First-principles data

orthorhombic W3Re (Immm, No. 71), uniaxial [010] strain of +0.8%; DFT-PBEsol; mean atomic volume: 15.5 Å³/atom
monoclinic ordered Cd0.5Zn0.5O (Cm, No. 8), input geometry with Cm symmetry, configuration 1; DFT-PBEsol; mean atomic volume: 13.9 Å³/atom
cubic Al2Ru (Fm-3m, No. 225); BLYP; mean atomic volume: 17.9 Å³/atom
hexagonal ordered Ge1.5Sn1.5N4 (P-6, No. 174); DFT-PBEsol; mean atomic volume: 14.2 Å³/atom
orthorhombic CdMg4SSe4 (Imm2, No. 44); DFT-PBEsol; mean atomic volume: 25.8 Å³/atom
hexagonal CoCu (P-6m2, No. 187); DFT (LDA); mean atomic volume: 10.5 Å³/atom
tetragonal SnPb2S3 (I4/mmm, No. 139), uniaxial [001] strain of -0.75%; SCAN; mean atomic volume: 25.5 Å³/atom
tetragonal ZnCuO2 (P4mm, No. 99); rev-vdW-DF2; mean atomic volume: 12.1 Å³/atom
rhombohedral BiFeO3 (R3c); DFT-PBE; mean atomic volume: 12.8 Å³/atom; vs measured: volume 12.36 Å³/atom (296 K, diffraction)
Tl4Ga4SSe7 (Pm); r2SCAN+rVV10; mean atomic volume: 27.1 Å³/atom
YIn2AlN4 (I4/mmm), at 4 GPa; MACE-MPA-0+D3(BJ) (machine-learned potential); mean atomic volume: 12.0 Å³/atom
monoclinic H4CuO2Cl2 (C2/m, No. 12); DFT-PBEsol (remark: not the ground state); mean atomic volume: 12.6 Å³/atom; vs measured: H4CuO2Cl2 (Pmna): volume 12.48 Å³/atom (diffraction)
tetragonal MgCu3S4 (P4mm, No. 99), pressure: 12 GPa; DFT-PBE; mean atomic volume: 15.3 Å³/atom
cubic Al3RhN (Pm-3m, No. 221); PET-OMat-S (machine-learned potential); mean atomic volume: 12.3 Å³/atom
ferroelectric LiNbO3 (R3c); DFT-PBEsol; mean atomic volume: 10.5 Å³/atom; vs measured: volume 10.62 Å³/atom (300 K, diffraction)
Pb5S3Se2 (R-3m); DFT-PBEsol; mean atomic volume: 26.7 Å³/atom
SnGeSi2O8 (Imm2), +2.4% biaxial strain in the (100) plane; SevenNet-l3i5 (machine-learned potential); mean atomic volume: 9.9 Å³/atom
Pb2ZrSnO6 (Fm-3m); DFT-r2SCAN; mean atomic volume: 13.9 Å³/atom
orthorhombic LaAg2 (Imma, No. 74), +1% biaxial strain parallel to (010); DFT-PBEsol; mean atomic volume: 23.4 Å³/atom
monoclinic BiSbSeTe2 (C2/m, No. 12), +1.5% biaxial strain parallel to (100); PBE+D3; mean atomic volume: 32.9 Å³/atom
AlPt (R-3m); DFT-PBEsol; mean atomic volume: 14.7 Å³/atom
AlInO3 (R3c), -3% uniaxial strain along [11-20]; MACE-MPA-0 (machine-learned potential); mean atomic volume: 10.4 Å³/atom
Cs2GeCl6 (Fm-3m), -2.25% biaxial strain in the (001) plane; PET-MAD-S 1.6 (machine-learned potential); mean atomic volume: 29.8 Å³/atom; vs measured: unstrained Cs2GeCl6 (Fm-3m): volume 29.56 Å³/atom (diffraction)
MgCd2ZnS4 (Pm), +2.4% biaxial strain in the (001) plane; PET-OMat-S (machine-learned potential); mean atomic volume: 24.4 Å³/atom
monoclinic Fe3CoB4 (Pm, No. 6), uniaxial [001] strain of +2%; PET-OMat-S (machine-learned potential); mean atomic volume: 8.0 Å³/atom
Bi2PbTiO6 (Pmm2); MACE-MPA-0 (machine-learned potential); mean atomic volume: 18.6 Å³/atom
hexagonal TiSiC2 (P63mc, No. 186); DFT-PBE; mean atomic volume: 11.9 Å³/atom
hexagonal LaCu2 (P6/mmm, No. 191), pressure: 3 GPa; WC; mean atomic volume: 19.2 Å³/atom; vs measured: LaCu2 (P6/mmm) at ambient pressure: volume 20.81 Å³/atom (diffraction)
hexagonal NbCrSi (P-62m, No. 189), uniaxial [11-20] strain of +1.6%; DFT-PBE; mean atomic volume: 14.2 Å³/atom
tetragonal NbCo2Pt (P4/mmm, No. 123), uniaxial [110] strain of -1%; PET-OMat-S (machine-learned potential); mean atomic volume: 13.4 Å³/atom
rhombohedral MgZn5O6 (R3, No. 146), pressure: 4 GPa; DFT-PBE; mean atomic volume: 11.9 Å³/atom
Ba2ZrTiO6 (Amm2); PET-MAD-S 1.6+D3(BJ) (machine-learned potential); mean atomic volume: 13.9 Å³/atom